{"compound": "zinc-blende cadmium sulfide(110) surface", "space_group": "F-43m", "system": "10.3 Å thick", "method": "HSE06", "E_vac − E_CBM [eV]": 3.92, "lab value": "CdS (P63mc): electron affinity = 4.5 eV (n-type)"}
{"compound": "4H-germanium(0001) surface", "system": "film thickness: 20.0 Å, termination: H", "method": "rSCAN", "E_vac − E_CBM [eV]": 3.97}
{"compound": "MgZnO2", "space_group": "Cm", "system": "(010) surface, 6.5 Å film", "method": "PBE0@PBE", "E_vac − E_CBM [eV]": 2.93}
{"compound": "trigonal Li2SnF6 (lithium hexafluorostannate)", "space_group": "P-31m", "system": "(10-10)-oriented surface, 8.7 Å thick", "method": "PBE", "E_vac − E_CBM [eV]": 3.61}
{"compound": "matlockite-type BaFCl(100) surface", "space_group": "P4/nmm", "system": "10.9 Å thick", "method": "r²SCAN", "E_vac − E_CBM [eV]": 0.66}
{"compound": "Zr2TiSe6", "system": "2D form", "method": "r²SCAN", "E_vac − E_CBM [eV]": 5.29}
{"compound": "alpha-germanium monosulfide", "system": "2D form, thickness 1 layer", "method": "rev-vdW-DF2", "E_vac − E_CBM [eV]": 3.53, "lab value": "GeS (Pnma): electron affinity = 4.11 eV (photoemission ionisation energy minus band gap)"}
{"compound": "trigonal TiPI", "space_group": "P3m1", "system": "2D form, thickness 1 layer", "method": "LDA", "remark": "doubtful", "E_vac − E_CBM [eV]": 3.95}
{"compound": "monoclinic ordered Hf0.5Zr0.5O2(010) surface", "space_group": "Pc", "system": "15.1 Å thick", "method": "PBE", "E_vac − E_CBM [eV]": 3.53}
{"compound": "orthorhombic ordered W0.5Mo0.5O3", "space_group": "Pmn21", "system": "2D form, 2-layer slab", "method": "rev-vdW-DF2", "E_vac − E_CBM [eV]": 7.21}
{"compound": "trigonal SrBi2O6(11-20) surface", "space_group": "P-31m", "system": "5.6 Å thick", "method": "PBEsol", "E_vac − E_CBM [eV]": 6.16}
{"compound": "orthorhombic ordered Ge0.5Si0.5O2(010) surface", "space_group": "P21212", "system": "9.4 Å thick", "method": "HSE06", "E_vac − E_CBM [eV]": 3.82}
{"compound": "zinc-blende InSb", "space_group": "F-43m", "system": "(110) surface, 9.3 Å film", "method": "revTPSS", "E_vac − E_CBM [eV]": 3.79, "lab value": "electron affinity = 4.59 eV (single crystal, (110) face, photoelectric threshold minus gap)"}
{"compound": "rock-salt potassium fluoride(001) surface", "system": "5.3 Å thick", "method": "HSE06@PBE", "E_vac − E_CBM [eV]": 0.71}
{"compound": "rhombohedral ordered CdS0.5Se0.5(11-20) surface", "space_group": "R-3m", "system": "7.8 Å thick", "method": "r²SCAN", "E_vac − E_CBM [eV]": 4.79}
{"compound": "trigonal ordered Ga0.5Al0.5N(11-20) surface", "space_group": "P3m1", "system": "7.9 Å thick", "method": "PBE+D3", "E_vac − E_CBM [eV]": 3.53}